hybrid DFT (HSE06) run on beryllium fluoride (BeF2) [I-42d] finished: calculated smallest direct gap = 10.42 eV, D_calc = 1.93 g/cc, decomposition energy (negative if stable) = -2002 meV per atom [experimental value: BeF2 (amorphous): density 1.986 g/cm³ (298 K)]
DFT (r2SCAN) run on CuCl2 [C2/c] finished: calculated smallest direct gap = 0.91 eV
hybrid DFT (HSE06) run on CaCs2F4 [I4/mmm] finished: calculated smallest direct gap = 8.35 eV
hybrid DFT (HSE06) run on TlI3 [Pnma] finished: calculated smallest direct gap = 2.30 eV
HSE06+D3 run on Sn2TlBr5 [I4/mcm] finished: calculated smallest direct gap = 3.23 eV, D_calc = 5.65 g/cc, decomposition energy (negative if stable) = -23 meV per atom
DFT (r2SCAN) run on Fe2HfN3 [R3m] finished: calculated smallest direct gap = 0.36 eV
DFT (r2SCAN) run on Ca2C3 [C2/m] finished: calculated smallest direct gap = 1.50 eV
DFT (r2SCAN) run on Pa2BaO6 [Immm] finished: calculated smallest direct gap = 3.03 eV
hybrid DFT (HSE06) run on AuNaCl2 [I4/mcm] finished: calculated smallest direct gap = 3.98 eV
r2SCAN+U+rVV10 run on CoNiO2 [P4/mmm] finished: calculated smallest direct gap = 3.07 eV
hybrid DFT (HSE06) run on LiAu2Cl3 [C2221] finished: calculated smallest direct gap = 3.36 eV, D_calc = 5.13 g/cc, decomposition energy (negative if stable) = 25 meV per atom
hybrid DFT (HSE06) run on K4MgTe3O12 [Im-3m] finished: calculated smallest direct gap = 1.79 eV
hybrid DFT (HSE06) run on PdCsH [Cmcm] finished: calculated smallest direct gap = 2.14 eV
hybrid DFT (HSE06) run on KLiBeF4 [P63] finished: calculated smallest direct gap = 9.29 eV
DFT (r2SCAN) run on Y2O5PF [Cc] finished: calculated smallest direct gap = 5.40 eV
PBE0 run on GaCsF4 [P4/mmm] finished: calculated smallest direct gap = 8.93 eV, D_calc = 4.65 g/cc, decomposition energy (negative if stable) = -5 meV per atom
hybrid DFT (HSE06) run on monoclinic yttrium oxyhydroxide finished: calculated smallest direct gap = 5.84 eV
hybrid DFT (HSE06) run on holmium oxychloride (HoOCl) [P4/nmm] (remark: 4f levels left out) finished: calculated smallest direct gap = 6.49 eV
hybrid DFT (HSE06) run on AgNa3S2 [R-3c] finished: calculated smallest direct gap = 3.76 eV
hybrid DFT (HSE06) run on magnesium acetylide (MgC2) [P4_2/mnm] finished: calculated smallest direct gap = 4.01 eV, D_calc = 2.10 g/cc, decomposition energy (negative if stable) = 408 meV per atom [experimental value: density 2.07 g/cm³ (tetragonal)]
hybrid DFT (HSE06) run on Al2Zn3Sb2Te3 [C2] finished: calculated smallest direct gap = 2.19 eV
hybrid DFT (HSE06) run on HfCuKSe3 [P2_1/m] finished: calculated smallest direct gap = 1.11 eV [experimental value: band gap 1.3 eV (powder, diffuse reflectance)]
hybrid DFT (HSE06) run on MgAlSbSe [Pmn21] finished: calculated smallest direct gap = 2.12 eV
hybrid DFT (HSE06) run on In4As2Se3 [Imm2] finished: calculated smallest direct gap = 0.93 eV